Computed values

* LaAcAl2O6 (lanthanum actinium aluminum oxide) (P4/mmm, No. 123), temperature: 300, grain: 20: Boltzmann equation in r2SCAN mean lattice thermal conductivity at 300 K by the Boltzmann equation in r2SCAN 11.89 W/(m K), lattice thermal conductivity in its worst direction at 300 K by the Boltzmann equation in r2SCAN 10.26 W/(m K), ratio of the best direction's lattice thermal conductivity to the worst's at 300 K by the Boltzmann equation in r2SCAN 1.24, mean width of the phonons, as a share of their frequency, at 300 K by the Boltzmann equation in r2SCAN 1.9 %, share of the lattice thermal conductivity that is tunnelling between modes at 300 K by the Boltzmann equation in r2SCAN 6 %, lattice thermal conductivity in r2SCAN at 300 K in grains of 20 nm 7.1 W/(m K)
* argutite (germanium oxide), temperature: 300: Boltzmann equation in r2SCAN mean lattice thermal conductivity at 300 K by the Boltzmann equation in r2SCAN 46.71 W/(m K); vs experimental value: GeO2 (P42/mnm): thermal conductivity 52.9 W/(m K) (film, 1100 nm, along c, 300 K, time-domain thermoreflectance)
* Ca2VN3 (C2/c), temperature: 300, grain: 20: Boltzmann equation in r2SCAN mean lattice thermal conductivity at 300 K by the Boltzmann equation in r2SCAN 3.48 W/(m K), lattice thermal conductivity in its worst direction at 300 K by the Boltzmann equation in r2SCAN 3.35 W/(m K), ratio of the best direction's lattice thermal conductivity to the worst's at 300 K by the Boltzmann equation in r2SCAN 1.08, mean width of the phonons, as a share of their frequency, at 300 K by the Boltzmann equation in r2SCAN 2.2 %, share of the lattice thermal conductivity that is tunnelling between modes at 300 K by the Boltzmann equation in r2SCAN 17 %, lattice thermal conductivity in r2SCAN at 300 K in grains of 20 nm 2.1 W/(m K)
* NaCaYF6 (sodium calcium yttrium fluoride) (P3, No. 143), temperature: 300: Boltzmann equation in r2SCAN mean lattice thermal conductivity at 300 K by the Boltzmann equation in r2SCAN 3.51 W/(m K)